DFT results

[DFT-PBEsol] trigonal Gd2CN2O2 (P-3m1), +1.5% biaxial strain parallel to (0001): lattice constant a = 3.809 Å, lattice constant c = 8.068 Å, density = 6.330 g/cm³, mean distance to the nearest neighbour = 1.825 Å, shortest distance from C to its first shell of neighbours = 1.234 Å, longest distance from C to its first shell of neighbours = 1.234 Å [experimental value: unstrained Gd2CN2O2 (P-3m1): a = 3.781 Å (powder X-ray diffraction)]
[DFT-r2SCAN] Al3GaP4S12Se4 (P1): lattice constant a = 8.027 Å, lattice constant b = 8.849 Å, lattice constant c = 9.925 Å, density = 2.841 g/cm³, mean distance to the nearest neighbour = 2.115 Å
[DFT-r2SCAN] α-V2O5 (Pmmn): lattice constant a = 3.549 Å, lattice constant b = 11.59 Å, lattice constant c = 4.272 Å, density = 3.438 g/cm³, mean distance to the nearest neighbour = 1.697 Å, shortest distance from V to its first shell of neighbours = 1.590 Å [experimental value: a = 11.493, b = 3.562, c = 4.369 Å (powder X-ray diffraction, on the paper's own axes), density = 3.36 g/cm³ (293 K)]
[DFT-r2SCAN] monoclinic Sc8Pt4Cu2ZnCd (P2/m), -1.6% biaxial strain parallel to (001): lattice constant a = 7.943 Å, lattice constant b = 4.595 Å, lattice constant c = 8.183 Å, density = 8.482 g/cm³, mean distance to the nearest neighbour = 2.778 Å, shortest distance from Pt to its first shell of neighbours = 2.764 Å
[DFT-r2SCAN] cubic VIn4 (Im-3m): lattice constant a = 6.323 Å, density = 6.703 g/cm³, mean distance to the nearest neighbour = 2.738 Å
[DFT-r2SCAN] tetragonal Ta5Mn4Ir (P4/mmm), uniaxial strain ε = +1.2% along [110]: lattice constant a = 3.055 Å, lattice constant c = 15.62 Å, density = 15.01 g/cm³, mean distance to the nearest neighbour = 2.631 Å, shortest distance from Ir to its first shell of neighbours = 2.774 Å, longest distance from Ir to its first shell of neighbours = 3.231 Å
[DFT-r2SCAN] rhombohedral TiVMo2O6 (R3), uniaxial strain ε = +1% along [0001]: lattice constant a = 4.876 Å, lattice constant c = 15.30 Å, density = 6.115 g/cm³, mean distance to the nearest neighbour = 2.004 Å, shortest distance from Ti to its first shell of neighbours = 1.968 Å, longest distance from Ti to its first shell of neighbours = 2.109 Å
[DFT-HSE06] orthorhombic Si2CN4 (Aea2): lattice constant a = 5.485 Å, lattice constant b = 13.90 Å, lattice constant c = 4.858 Å, density = 2.227 g/cm³, mean distance to the nearest neighbour = 1.488 Å, shortest distance from Si to its first shell of neighbours = 1.689 Å [experimental value: a = 5.44, b = 13.58, c = 4.81 Å (powder, diffraction, on the paper's own axes)]
[DFT-HSE06] trigonal SrRuFeO6 (P-31c), -4.5% biaxial strain parallel to (0001): lattice constant a = 4.769 Å, lattice constant c = 11.33 Å, density = 5.069 g/cm³, mean distance to the nearest neighbour = 1.899 Å, shortest distance from Ru to its first shell of neighbours = 1.905 Å, longest distance from Ru to its first shell of neighbours = 1.905 Å
[DFT-PBEsol] tetragonal Gd2AgZn (P4/mmm): lattice constant a = 3.586 Å, lattice constant c = 7.079 Å, density = 8.899 g/cm³, mean distance to the nearest neighbour = 3.077 Å, shortest distance from Zn to its first shell of neighbours = 3.061 Å, longest distance from Zn to its first shell of neighbours = 3.061 Å
[DFT-r2SCAN] orthorhombic Ni2Pt2Al5Si3 (Fmm2): lattice constant a = 7.894 Å, lattice constant b = 7.920 Å, lattice constant c = 11.66 Å, density = 6.619 g/cm³, mean distance to the nearest neighbour = 2.400 Å
[DFT-PBEsol] CrIr3 (P63/mmc): lattice constant a = 5.379 Å, lattice constant c = 4.267 Å, density = 19.53 g/cm³, mean distance to the nearest neighbour = 2.626 Å, shortest distance from Cr to its first shell of neighbours = 2.626 Å, longest distance from Cr to its first shell of neighbours = 2.690 Å
[DFT-r2SCAN] layered LiNiO2: lattice constant a = 2.856 Å, lattice constant c = 14.07 Å, density = 4.894 g/cm³, mean distance to the nearest neighbour = 1.989 Å, shortest distance from O to its first shell of neighbours = 1.953 Å, longest distance from O to its first shell of neighbours = 2.099 Å [experimental value: a = 2.88, c = 14.2 Å (rhombohedral, hexagonal axes), density = 4.8 g/cm³ (layered, theoretical (crystallographic) density)]
[DFT-r2SCAN] cubic Ta7Ir (Pm-3): lattice constant a = 5.212 Å, density = 17.11 g/cm³, mean distance to the nearest neighbour = 2.664 Å
[DFT-PBEsol] trigonal Mn2N (P-31m), parallel spins: lattice constant a = 4.708 Å, lattice constant c = 4.332 Å, density = 7.422 g/cm³, mean distance to the nearest neighbour = 1.908 Å [experimental value: Mn2N (phase not stated): density = 6.572 g/cm³ (X-ray density)]
[DFT-PBEsol] rhombohedral Pd2Co3Ni2 (R3m), -1% biaxial strain parallel to (11-20): lattice constant a = 2.558 Å, lattice constant c = 42.89 Å, density = 10.30 g/cm³, mean distance to the nearest neighbour = 2.454 Å, shortest distance from Co to its first shell of neighbours = 2.395 Å, longest distance from Co to its first shell of neighbours = 2.612 Å